DFT results

Tl3VS4 (space group I-43m), on the r2SCAN+rVV10 structure
functional: PBE0
calculated Eg^dir: 3.43 eV
measured: band gap 1.8 eV

BaHgSe₂ (space group Pmc2₁)
functional: vdW-DF2
volume: 35.0 Å^3/atom
measured: volume 30.76 Å³/atom (153 K, diffraction)

ErVO4 (space group I41/amd)
functional: revPBE
volume: 13.6 Å^3/atom
measured: volume 13.17 Å³/atom (diffraction)

PdCrO₂ (space group R-3m)
functional: HSEsol
volume: 10.8 Å^3/atom

rock-salt chromium nitride
functional: r²SCAN+D4
TO phonon frequency at Γ: 390 cm^-1

α-manganese molybdate
functional: PBE+D3
remark: D3 may have made this false
enthalpy of formation: -1.88 eV per atom
measured: formation enthalpy -290.7 kcal/mol (298 K)

sodium trititanate (space group P2₁/m)
functional: optB88-vdW
enthalpy of formation: -3.03 eV per atom
measured: formation enthalpy -3489.5 kJ/mol (298 K)

barringerite (diiron phosphide)
functional: r²SCAN, Reuss's bound at 300 K
compression modulus: 205 GPa
measured: bulk modulus 165 GPa (powder)